How well do first-principles methods describe stibnite (Sb2S3)?

Band gap
- expt.: 1.72 eV (stibnite)
- calculated, PBE: 1.30 eV
- calculated, evGW@r2SCAN: 1.80 eV
- calculated, optB88-vdW: 1.22 eV
- calculated, r2SCAN+rVV10: 1.31 eV
- calculated, PBEsol+D3(BJ): 1.19 eV
- calculated, GW (G0W0 from r2SCAN): 1.71 eV
- calculated, HSE06+D3(BJ): 1.68 eV
- calculated, DSH: 1.83 eV
- calculated, HSE06: 1.90 eV
- calculated, SCAN+rVV10: 1.39 eV
- calculated, r2SCAN+D3(BJ): 1.49 eV
- calculated, TASK: 1.83 eV
- calculated, r2SCAN: 1.56 eV

Formation energy
- expt.: -36 kcal/mol, or -0.312 eV/atom (formation enthalpy, 298 K)
- expt.: -151.7 kJ/mol, or -0.3145 eV/atom (formation enthalpy, 298 K, EMF of concentration cells)
- expt.: -141.8 kJ/mol, or -0.2939 eV/atom (formation enthalpy, 298 K)
- expt.: -35.7 kcal/mol, or -0.31 eV/atom (formation enthalpy, 291 K)
- calculated, rVV10: -0.4 eV/atom
- calculated, r2SCAN: -0.304 eV/atom
- calculated, HSE06+D3(BJ): -0.403 eV/atom
- calculated, PBE: -0.266 eV/atom
- calculated, r2SCAN+rVV10: -0.291 eV/atom
- calculated, SCAN+rVV10: -0.328 eV/atom
- calculated, optB88-vdW: -0.375 eV/atom

Cohesive energy
- expt.: 3.12 eV per atom (heats of formation)
- calculated, r2SCAN+rVV10: 3.26 eV/atom
- calculated, PBE: 3.18 eV/atom
- calculated, r2SCAN: 3.09 eV/atom